At the DFT (r2SCAN) level, Ti6Si2As (P-62m) shows a mass density of 4.902 g/cm3, an average nearest-neighbor distance of 2.586 Å, an a-axis length of 6.850 Å, a c-axis lattice parameter of 3.487 Å and a mean bond length between the Si site and its 9 nearest neighbours of 2.663 Å.

At the SevenNet-l3i5 (machine-learned potential) level, LaRhF6 (R-3) shows a formation energy from the elements of -2.87 eV per atom.

According to DFT (PBEsol), TlInSeCl6 (I-4) (on the lattice of TlInSeBr6) has a relative permittivity ε_r (electronic contribution, averaged over directions) of 4.245 and a long-wavelength index of refraction (isotropic average) of 2.060.

At the WC level, RbAg2RhF6 (R-3) (remark: without LO-TO splitting) shows a highest-frequency Γ mode without LO–TO splitting of 513 cm⁻¹.

According to DFT (r2SCAN), La3Ge (Pm-3m) has a formation energy from the elements of -0.45 eV per atom.

According to r2SCAN+D3(BJ), CdSiP2 (I-42d) (+1% uniaxial strain along [100]) has a strain energy E_s of 0.544 meV/atom and an axial stress under uniaxial loading (tensile positive) of 0.839 GPa.

According to DFT (r2SCAN), Sc2InAlN4 (R-3m) has an a-axis length of 3.155 Å, a c-axis lattice parameter of 30.56 Å, a mass density of 5.441 g/cm3 and an average nearest-neighbor distance of 2.200 Å.

According to DFT (LDA), PtZnAg2 (P-6m2) has a cell volume per atom of 15.0 Å3/atom.

According to hybrid DFT (HSE06), GaAlN2 (I-42d) (-0.75% biaxial strain in the (001) plane) has a computed direct gap E_g,dir of 4.351 eV, a strain energy E_s of 1.224 meV/atom and an average in-plane stress (tensile positive) of -2.242 GPa.

At the hybrid DFT (HSE06) level, TiCu2Al (Fm-3m) shows a min. optical phonon freq. at Γ (imag. as negative) of 146.3 cm⁻¹.

According to DFT (PBEsol), V2Sn (I4/mmm) (at 9 GPa) has a cell volume per atom of 14.6 Å3/atom.

According to DFT (PBEsol), K2PtP2 (Cmcm) has a computed direct gap E_g,dir of 0.532 eV.

At the DFT (r2SCAN) level, Gd3Rb2TlS6 (C2/m) shows a ν (Hill average) of 0.248, a speed of sound (longitudinal, polycrystalline) of 3.991 km s⁻¹, a transverse wave speed c_T in a polycrystalline solid of 2.311 km s⁻¹ and an elastic Debye temperature θ_D of 252.6 K.

According to GFN1-xTB (tight binding), GeSi6C (P3m1) (remark: without LO-TO splitting) has a highest-frequency Γ mode without LO–TO splitting of 496 cm⁻¹.

At the DFT (PBEsol) level, Cd7S5Te2 (R3m) shows a G_VRH of 15.56 GPa, a Young's modulus (Voigt–Reuss–Hill average) of 42.53 GPa, a second-order elastic constant C11 of 78.84 GPa, a second-order elastic constant C12 of 42.31 GPa, a second-order elastic constant C13 of 37.53 GPa and a second-order elastic constant C33 of 86.69 GPa.

According to hybrid DFT (HSE06), TiWGe (P4/nmm) (remark: without LO-TO splitting) has a highest-frequency Γ mode without LO–TO splitting of 436 cm⁻¹.

According to hybrid DFT (HSE06), Ta4W (R-3m) (remark: without LO-TO splitting) has a highest-frequency Γ mode without LO–TO splitting of 175 cm⁻¹.

According to DFT (r2SCAN), V2CGe (R3m) has a formation energy from the elements of -0.53 eV per atom.

At the hybrid DFT (HSE06) level, TaZnGaSi (I-4m2) shows a near-Fermi-level density of states (DOS, window half-width ≈ 0.2 eV) of 0.313 states/eV per atom, a mean Fermi velocity ⟨v_F⟩ of 4.897 10⁵ m/s, a G_VRH of 90.51 GPa, a Young's modulus (Voigt–Reuss–Hill average) of 225.4 GPa, a second-order elastic constant C11 of 260.9 GPa and a second-order elastic constant C12 of 145.6 GPa.

At the hybrid DFT (HSE06) level, Ir2PbGe (P-6m2) (remark: doubtful) shows a near-Fermi-level density of states (DOS, window half-width ≈ 0.4 eV) of 0.344 states/eV per atom.

According to r2SCAN-L, TiV2Si2C5 (P3m1) has a formation energy from the elements of -0.13 eV per atom.

According to rev-vdW-DF2, B2 RuAl (-3% uniaxial strain along [111]) (remark: without LO-TO splitting) has a highest-frequency Γ mode without LO–TO splitting of 355 cm⁻¹.

According to GW (G0W0 from r2SCAN), Sc2InGaN4 (P3m1) (-0.8% uniaxial strain along [0001]) has a computed direct gap E_g,dir of 2.496 eV.

According to rVV10+SOC, FeNiPt8 (P2/m) has a computed VBM–CBM gap of 0.00 eV.

At the MACE-MPA-0 (machine-learned potential) level, GaPO4 (I-4) (+1% uniaxial strain along [110]) shows a strain energy E_s of 0.178 meV/atom and an axial stress under uniaxial loading (tensile positive) of 0.354 GPa.

Experiment gives FePt (P4/mmm) a formation enthalpy of -46 kJ/mol (high-temperature direct synthesis calorimetry). According to DFT (r2SCAN), FePt (Amm2) has a formation energy from the elements of -0.24 eV per atom.

According to hybrid DFT (HSE06), K3WS4 (I-43m) has a formation energy from the elements of -0.99 eV per atom.

According to DFT (PBEsol), InGa6P7 (Imm2) (+2.4% biaxial strain in the (001) plane) has an a-axis length of 3.979 Å, a b-axis lattice constant of 27.90 Å, a c-axis lattice parameter of 5.376 Å, a mass density of 4.173 g/cm3, an average nearest-neighbor distance of 2.385 Å and a minimum first-shell distance around Ga of 2.367 Å.

At the r2SCAN+D3(BJ) level, Sn4Te2S3Se3 (P3m1) shows a hole effective mass (harmonic mean over directions) of 0.540 m_0.

According to DFT (PBEsol), Zr2InZn (P4/mmm) has a computed VBM–CBM gap of 0.00 eV.

At the DFT (PBEsol) level, Sc2S3 (C2/m) shows a min. optical phonon freq. at Γ (imag. as negative) of 129.4 cm⁻¹, a mean phonon thermal conductivity κ_ph at a temperature of 300 K of 5.622 W/(m·K) and a lattice thermal conductivity (κ_xx + κ_yy + κ_zz)/3 at 300 K with one isotope per element of 5.639 W/(m·K).

In experiments on MgSiO3 (perovskite (GdFeO3 type), Pnma), the shear modulus is 184.2 GPa (Hill average). In experiments on MgSiO3 (phase not stated), the Young's modulus is 90 GPa (ceramic). According to N12, LiNbO3-type MgSiO3 has a hole effective mass (harmonic mean over directions) of 1.845 m_0, a G_VRH of 154.9 GPa, a Young's modulus (Voigt–Reuss–Hill average) of 382.9 GPa, a second-order elastic constant C11 of 495.9 GPa and a second-order elastic constant C12 of 163.4 GPa.